Simulation summary

Formula & Space group & System & measured & Functional & Remark & Cell volume per atom [A^3/atom] \\
\hline
C6H2Cl2O4 & P21/c & - & volume 12.31 Å³/atom (100 K, diffraction) & rVV10 & - & 12.1 \\
CSi4Sn & Imm2 & - & - & DFT (PBEsol) & - & 18.3 \\
CGa2Ti6 & Fm-3m & - & - & MACE-MPA-0 (machine-learned potential) & - & 15.0 \\
La2PdPtY3 & P-1 & biaxial ε_∥ = +1.5%, (001) plane & - & PET-OMat-S (machine-learned potential) & - & 29.0 \\
Co3CuMo3 & R3m & - & - & r2SCAN meta-GGA & doubtful & 13.3 \\
C3H20N4S10 & Fmm2 & - & - & r²SCAN+D3(BJ) & - & 13.5 \\
Lu2S7Si2 & C2/m & - & - & MACE-MPA-0 (machine-learned potential) & - & 23.9 \\
Mo3Al & Fm-3m & - & - & TM & - & 15.2 \\
BAl4P4As & I-4 & - & - & HSE06 hybrid DFT & - & 18.8 \\
GaInSe3TeZn & P1 & P1 site ordering, fraction of unlike pairs = 67% & - & PET-OMat-S (machine-learned potential) & - & 28.7 \\
GeSi5 & P3m1 & -2.4% [11-20] uniaxial strain & - & DFT-LDA & - & 19.8 \\
Al2Cu2InSc2Sn & Cmmm & biaxial ε_∥ = +2.25%, (100) plane & - & PET-MAD-S 1.6 (machine-learned potential) & - & 18.2 \\
Sc2PAs & P63/mmc & - & - & PET-OMat-S (machine-learned potential) & - & 20.0 \\
Br2CuFeI2 & P1 & biaxial ε_∥ = -2%, (010) plane & - & DFT (PBEsol) & - & 30.5 \\
PbS3Sn & Cmcm & - & - & r2SCAN meta-GGA & - & 23.7 \\
dialuminum tritelluride & I41md & - & - & MACE-MPA-0 (machine-learned potential) & - & 36.3 \\
YRhC & P42/mmc & - & - & DFT (PBEsol) & - & 16.0 \\
MoO8V2 & C2/m & - & MoO8V2 (Cmm2): volume 13.18 Å³/atom (diffraction) & DFT (PBEsol) & - & 12.4 \\
AlCW2 & P63/mmc & - & - & r2SCAN meta-GGA & - & 13.2 \\
NaCl-type stannous sulfide & - & - & volume 24.39 Å³/atom (diffraction) & MACE-MPA-0 (machine-learned potential) & - & 25.1 \\
CoNiPd2Sb8 & P-1 & - & - & r2SCAN meta-GGA & - & 21.7 \\
Ba2CdO6Se & Fm-3m & - & - & HSEsol & - & 13.2 \\
HgTa2O6 & P42/mnm & -3% biaxial strain in the (001) plane & - & DFT (PBEsol) & - & 12.4 \\
Rh5RuAl6 & Cmmm & - & - & r2SCAN meta-GGA & - & 13.2 \\